Calculated properties

We ran GGA-PBEsol on RhSn2 (I4/mcm) (+2% biaxial strain in the (001) plane) and found that its volume per atom is 19.9 Å³/atom. In the lab, unstrained RhSn2 (I4/mcm) shows a volume of 19.25 Å³/atom (diffraction).

When tetragonal Nb₃Se₂ (I4/mmm) (under biaxial strain of +2% in the (001) plane) is calculated with rev-vdW-DF2, the volume per atom is 20.0 Å³/atom.

When monoclinic Sr₃RuO₆ (C2/m) is calculated with r²SCAN, the net spin moment is 0.20 μ_B/atom.

We ran r²SCAN on Ti3AlN (Pm-3m) and found that its calculated band gap Eg is 0.00 eV.

We ran HSE06+BSE on tetragonal NaClF (I4/mmm) and found that its EB of the lowest-lying direct exciton is 2.971 eV.

When NaSrHfNbO6 (P4/nmm) is calculated with TPSSh (remark: doubtful: it includes the strain energy of another functional's geometry), the total energy with respect to the F-43m-ordered phase is 21.82 meV/atom.

We ran rev-vdW-DF2 on orthorhombic sulfurous anhydride (Aea2) ([100] axis strained uniaxially by -0.8%) and found that its 50th-percentile optical transition energy is 8.478 eV, its strain energy is 0.135 meV/atom and its σ (uniaxial, tension positive) is -0.119 GPa.

We ran HSE12 on tetragonal TiTaNiSi₅ (P4/mmm) and found that its N(E) within ~0.2 eV of EF is 0.305 states/eV per atom.

We ran BEEF-vdW on Ta2CSeTe (P3m1) and found that its formation enthalpy is -0.63 eV/atom.

We ran DFT-LDA on Mg4ZnSeTe4 (Cm) (remark: doubtful) and found that its hole eff. mass (directional harmonic avg.) is 0.383 m_e.

We ran GGA-PBEsol on tetragonal TiV₅W₂ (I4/mmm) and found that its elastic modulus C33 is 318.2 GPa, its elastic modulus C44 is 42.60 GPa, its νH is 0.381, its polycrystalline longitudinal sound velocity is 5.378 km/s, its vt (polycrystal) is 2.356 km/s and its θD from elastic constants is 328.7 K.

We ran GGA-PBEsol on monoclinic Ta₆Te (C2/c) (remark: without LO-TO splitting) and found that its ω_max(Γ) is 266 cm-1.

When Pd3SeS3Te2 (P3m1) (on the lattice of Pt3SeS3Te2) is calculated with r2SCAN+D3(BJ), the average nearest-neighbor distance is 2.517 Å and the ⟨dNN⟩ (Pd site, 6-fold coordination) is 2.531 Å.

When tetragonal IrCo₈ (I4/mmm) (at a pressure of 4 GPa) is calculated with r2SCAN-L, the net spin moment is 1.56 μ_B/atom.

We ran rev-vdW-DF2 on rhombohedral KAg₂PCl₆ (R3) and found that its me* is 1.64 m_e.

We ran GGA-PBEsol on TiZrCr (Imma) and found that its volume per atom is 16.3 Å³/atom.

We ran HSE on rhombohedral B₂Al₅As₄Bi₃ (R3m) and found that its calculated band gap Eg is 0.00 eV.

When orthorhombic GeAsSe (Pnna) is calculated with r2SCAN+D3(BJ), the unit-cell edge length a is 5.082 Å, the length of lattice vector b is 10.18 Å, the unit-cell parameter c is 11.89 Å, the crystal density is 4.891 g/cm^3, the average nearest-neighbor distance is 2.392 Å and the shortest Se–neighbor distance in the first coordination shell is 2.356 Å. When GeAsSe (Pnna) is measured, a = 5.062, b = 10.117, c = 11.687 Å (diffraction, on the paper's own axes) and the density is 5.03 g/cm³ (X-ray density, X-ray diffraction).

When orthorhombic distrontium stannate (Cmce) is calculated with TM, the formation enthalpy is -2.57 eV/atom.

When KCrF6 (R-3) (spins parallel) is calculated with DFT-LDA, the volume per atom is 12.3 Å³/atom.

We ran r2SCAN+D3(BJ) on triclinic C₁₂H₁₈Cd₂Cl₄N₆Te₂ (P-1) (remark: doubtful) and found that its hole eff. mass (directional harmonic avg.) is 1.601 m_e.

When tetragonal GdNiPb₂ (P4/nmm) (at the lattice parameters of GdNiSb₂) is calculated with GGA-PBEsol, the average nearest-neighbor distance is 2.824 Å and the d_avg (Pb site to first-shell neighbours) is 3.024 Å.

We ran GGA-PBEsol on monoclinic NpCuSe₂ (P2₁/c) and found that its unit-cell edge length a is 6.409 Å, its length of lattice vector b is 7.234 Å, its unit-cell parameter c is 6.953 Å, its crystal density is 9.518 g/cm^3, its average nearest-neighbor distance is 2.503 Å and its conventional unit cell angle β is 96.97 °. Experiment gives NpCuSe2 (P21/c) a = 6.68, b = 7.438, c = 7.107 Å (single crystal, 100 K, single-crystal X-ray diffraction, on the paper's own axes).

When CrNi2Te4 (C2/m) is calculated with HSE (remark: doubtful), the maximum local spin moment is 3.108 Bohr magnetons.